When Rh2Y2Mg [Immm, No. 71] is calculated with GGA-PBEsol, the mean atomic volume is 20.3 Å3/atom.
When Al2WVNb2 [C2/m, No. 12] is calculated with HSE, the mean atomic volume is 15.9 Å3/atom.
We ran MACE-MPA-0 (machine-learned potential) on Ga3In2Sb2As3 [Imm2, No. 44] and found that its mean atomic volume is 28.5 Å3/atom.
We ran HSE on La3Te2S [P-3m1, No. 164] (at a pressure of 4 GPa) and found that its mean atomic volume is 29.0 Å3/atom.
When AuKCsP [Ama2, No. 40] is calculated with r²SCAN, the mean atomic volume is 32.1 Å3/atom.
We ran GGA-PBEsol on Cd3Be2STe4 [R3m, No. 160] and found that its mean atomic volume is 27.4 Å3/atom.
We ran r2SCAN+D4 on ZnLa3 [P4/mmm, No. 123] and found that its mean atomic volume is 31.3 Å3/atom.
When MoBaSbO6 [P312, No. 149] is calculated with PBEsol+U, the mean atomic volume is 15.5 Å3/atom.
When Ir2Fe3Cr3N2 [Fmmm, No. 69] is calculated with r²SCAN (remark: doubtful: the run may have ended in a false, metastable or unconverged electronic or spin state), the mean atomic volume is 11.8 Å3/atom.
When rubidium hexachloroplumbate [Fm-3m, No. 225] is calculated with GGA-PBEsol, the mean atomic volume is 29.4 Å3/atom. In experiments on it, the volume is 29.43 Å³/atom (diffraction).
We ran LAK on antiperovskite SnBa3O [Pm-3m, No. 221] and found that its mean atomic volume is 34.1 Å3/atom. Experimentally, it has a volume of 32.34 Å³/atom (diffraction).
When Ca2AgAu4Sb3 [P-4m2] is calculated with GGA-PBEsol, the mean atomic volume is 23.1 Å3/atom.
When InSn2 [I4/mmm] is calculated with AM05 (remark: doubtful: it relaxed to a cell whose proportions differ from the given one's by over 8%), the mean atomic volume is 26.7 Å3/atom.
We ran r²SCAN on Li2ClBr [P-4m2] (at 2 GPa) and found that its mean atomic volume is 21.0 Å3/atom.
We ran r²SCAN on YSr2Ba [P4/mmm, No. 123] and found that its mean atomic volume is 50.2 Å3/atom.
We ran PET-OMAD-S+D3(BJ) (machine-learned potential) on cadmium sulphide [R3m, No. 160] and found that its mean atomic volume is 24.0 Å3/atom. In the lab, CdS (F-43m) shows a volume of 24.81 Å³/atom (diffraction).
When PtMo3Nb2Ta2 [Pmmm, No. 47] is calculated with HSE, the mean atomic volume is 16.5 Å3/atom.
We ran LDA on TiSi2-type Al2Ru and found that its mean atomic volume is 13.4 Å3/atom.
We ran HISS on Ti3O [R-3c, No. 167] and found that its mean atomic volume is 13.3 Å3/atom. Experimentally, Ti3O (P-31c) has a volume of 13.72 Å³/atom (diffraction).
When ScGa4N5 [I-4m2] is calculated with MS0, the mean atomic volume is 12.0 Å3/atom.
We ran r²SCAN on Al2Ru3W [P4/mmm, No. 123] (-2% equibiaxial strain in (100)) and found that its mean atomic volume is 13.6 Å3/atom.
We ran AM05 on CuPd2 [P63/mmc, No. 194] and found that its mean atomic volume is 13.6 Å3/atom.
We ran SG4 on alpha-beryllia and found that its mean atomic volume is 6.9 Å3/atom. Experimentally, it has a volume of 6.90 Å³/atom (diffraction).
When Al2CaTe2Se2 [Pnc2, No. 30] is calculated with r²SCAN, the mean atomic volume is 28.9 Å3/atom.
We ran MACE-MPA-0 (machine-learned potential) on In2MnMgF6 [Fm-3m] and found that its mean atomic volume is 15.2 Å3/atom.
When ZnK4Sb2 [R-3m, No. 166] is calculated with SCAN+rVV10, the mean atomic volume is 41.7 Å3/atom.
We ran GGA-PBEsol on AuAlSrS3 [Cmcm, No. 63] and found that its mean atomic volume is 21.4 Å3/atom.
When AlCuSeS [Pm, No. 6] is calculated with optPBE-vdW, the mean atomic volume is 25.4 Å3/atom.
When PbSnBeMgP2As2 [P1, No. 1] is calculated with TPSS, the mean atomic volume is 24.6 Å3/atom.
We ran BEEF-vdW on SnGe2C [R3m, No. 160] (at a pressure of 6 GPa) and found that its mean atomic volume is 19.0 Å3/atom.
We ran HSEsol on Zn2Sc6CO [Fm-3m, No. 225] and found that its mean atomic volume is 16.9 Å3/atom.
We ran r²SCAN on zirconium carbosulfide MAX phase [P63/mmc, No. 194] and found that its mean atomic volume is 15.5 Å3/atom. Experimentally, it has a volume of 15.12 Å³/atom (diffraction).